Y7Sc2P (R-3m)
functional: r2SCAN
atomic volume: 30 A^3/atom

P4O9 (R-3c)
functional: r2SCAN+rVV10
atomic volume: 12 A^3/atom

LaBi3O4Te2 (P-1)
functional: r2SCAN+D4
atomic volume: 21 A^3/atom

KLaNbMoO6 (C2/m)
functional: HSE06
atomic volume: 13 A^3/atom

Ti3Sb (Pm-3n)
functional: PBEsol
atomic volume: 17 A^3/atom
experimental value: volume 17.76 Å³/atom (diffraction)

YAuH2 (P-6m2)
functional: PBE
magnetic moment: 0.0 μB per atom

melilite-type Sr2MgGe2O7
functional: GW (G₀W₀@r2SCAN)
calculated energy band gap: 6.6 eV

K2CoPtF6 (P4/m)
functional: r2SCAN linear response
magnon bandwidth from linear-response theory: 243 meV
Curie-Weiss temperature from linear response: -430 K
magnon velocity from linear response: 41.4 km/s

Sc2MnRh5B2 (P4/mbm)
functional: r2SCAN
calculated energy band gap: 0.0 eV

hexagonal MnTe
functional: HSE06
atomic volume: 25 A^3/atom
experimental value: volume 24.89 Å³/atom (diffraction)

brannerite-type CdV2O6
functional: r2SCAN+rVV10
calculated energy band gap: 2.5 eV

BI3 (P63/m)
functional: r2SCAN+D4
formation energy per atom: -0.1 eV atom⁻¹
experimental value: formation enthalpy -37 kJ/mol